the NbWB(001) surface (#63) (7.9 Å film) was studied in r²SCAN+SOC, where its density of states within about 0.2 eV of the Fermi level equals 0.556 states/eV per atom.
A neutral O monovacancy (3-fold site) in VNbO4 (#15) (24-atom cell, from the pure elements) was studied in DFT (PBEsol), where its defect formation energy equals 4.65 eV.
In2CAt2 (#164) was studied in r²SCAN+D3(BJ), where its volume equals 26.2 Å³/atom.
A Co substitutional on Mg in MgO2 (#205) (1 in 16) was studied in PBEsol+U, where its net spin moment of the cell equals 3 μB and its largest spin moment on one atom equals 2.663 μB.
Within r2SCAN meta-GGA, Nb3Ti5C8 (#160) is found to have a density of states within about 0.4 eV of the Fermi level of 0.253 states/eV per atom.
the Mg2Au9(001) surface (#12) (18.7 Å film) was studied in WC, where its density of states within about 0.2 eV of the Fermi level equals 0.267 states/eV per atom.
Within PET-OMat-S (machine-learned potential), Cr7NiMo8B8 (Cm) is found to have a shear modulus (Hill average) of 147.0 GPa, a Young's modulus (Hill average) of 373.2 GPa, a highest zone-centre vibration of the computed cell of 582.1 cm⁻¹, an energy of mixing from CrMoB and NiMoB in the P4/nbm structure of 14.78 meV/atom, a Poisson's ratio (Hill average) of 0.269 and a longitudinal speed of sound in a polycrystal of 7.556 km/s.
A (100)-oriented film of Ni2Si (about 8 Å thick, with Pt for the outermost Ni) was studied in DFT-LDA, where its density of states within about 0.2 eV of the Fermi level equals 0.371 states/eV per atom.
Ta2CN (P-6m2) was studied in DFT (PBEsol), where its density of states within about 0.4 eV of the Fermi level equals 0.495 states/eV per atom.
The (110) surface of Fe3CoNi (P4mm) (5.2 Å film) was studied in HSE06 hybrid DFT, where its calculated band gap equals 0.00 eV.
Within TASK, HfGeO4 (P-421m) is found to have a hole mass (harmonic mean over directions) of 1.939 m_e.
CaIrO3-type MgGeO3 was studied in PBEsol+SOC, where its calculated widest gap near the Fermi level equals 2.958 eV and its calculated gap between filled and empty levels equals 2.958 eV. In experiments on MgGeO3 (Pbca), the optical gap is 5.68 eV (polycrystal, 295 K, diffuse reflectance).
Within PET-OMat-S (machine-learned potential), an Ir substitutional on Ga in wurtzite GaP (1 in 18) is found to have a substitution energy of 1.81 eV.
Within r²SCAN+SOC, a neutral Hf monovacancy in Hf2NbAl (#123) (32-atom cell) is found to have a density of states within about 0.4 eV of the Fermi level of 0.946 states/eV per atom.
Within HSE03, TaAl (#141) is found to have a density of states within about 0.2 eV of the Fermi level of 0.469 states/eV per atom and a mean Fermi velocity of 5.870 10⁵ m/s.
Within r2SCAN meta-GGA, the (010) surface of Y6SbTe3S2 (C2/m) (12.3 Å film) is found to have a mean distance to the nearest neighbour of 2.874 Å, a distance between the film's outermost nuclei of 10.87 Å and a shortest distance between two atoms of 2.748 Å.
Within PET-MAD-S 1.6 (machine-learned potential), Bi substituting for Po (6-fold site) in RaPo3 (P4/mbm) (1 in 24) is found to have a substitution energy of 0.51 eV.
Within HSE06 hybrid DFT, the Nb2VAu(110) surface (#123) (4.6 Å film) is found to have a density of states within about 0.2 eV of the Fermi level of 0.600 states/eV per atom.
Within DFT-LDA, a Br substitutional on S in a sheet of HfSTe (8.33% Br) is found to have a density of states within about 0.4 eV of the Fermi level of 0.259 states/eV per atom.
PdPtSn4 (#123) was studied in DFT-LDA, where its density of states within about 0.4 eV of the Fermi level equals 0.419 states/eV per atom.
Within r2SCAN meta-GGA, neutral B at an interstitial site in Ca2LaSe3 (#164) (24-atom cell) is found to have a largest shift of a host atom of 0.297 Å.
Within HSE06 hybrid DFT, neutral In on the Rh site in Ca2RhIn3 (#166) (24-atom cell) is found to have a density of states within about 0.4 eV of the Fermi level of 0.374 states/eV per atom.
Mg3Sc5MnSi6 (#38) (close pair) was studied in HSE06 hybrid DFT (remark: doubtful: it includes the strain energy of another functional's geometry), where its interaction energy of the pair (negative for attraction) equals -0.089 eV.
An Ag substitutional on Pd (site 2 of 4) in YV2Pd9 (#123) (1 in 18) was studied in r2SCAN meta-GGA (remark: doubtful), where its density of states within about 0.4 eV of the Fermi level equals 0.628 states/eV per atom and its spin polarisation near the Fermi level equals 52.44 %.
Within WC, neutral Ga on the As site (site 1 of 4) in In4Ga3P3As4 (#8) (42-atom cell, from the pure elements) (remark: doubtful: it includes the strain energy of another functional's geometry) is found to have a defect formation energy of 1.81 eV.
Mg2Cd3S4Te (R3m) was studied in DFT (PBEsol) (remark: without LO-TO splitting), where its top optical phonon equals 375 cm-1.
Within BLYP, a neutral N monovacancy in famatinite-type InGa3N4 (32-atom cell, from the pure elements) (remark: doubtful: it includes the strain energy of another functional's geometry) is found to have a defect formation energy of 2.58 eV.
Zr3CuN (#63) was studied in PET-OMAD-S (machine-learned potential), where its volume equals 16.1 Å³/atom.
Within r2SCAN meta-GGA, the PtCu6(10-11) surface (#166) (3.5 Å film) (remark: doubtful) is found to have a density of states within about 0.2 eV of the Fermi level of 0.264 states/eV per atom.
Within DFT (PBEsol), the TiVO4(010) surface (#44) (5.6 Å film) is found to have a largest spin moment on one atom of 0.712 μB.
the MgScGa(001) surface (#62) (4.1 Å film) was studied in r2SCAN meta-GGA, where its surface energy equals 1.28 J/m2.
Ta3Nb5N6 (#38) was studied in vdW-DF-cx (remark: doubtful: it includes the strain energy of another functional's geometry), where its energy of mixing from Nb4N3 and Ta4N3 in the I4/mmm structure equals -0.247 meV/atom.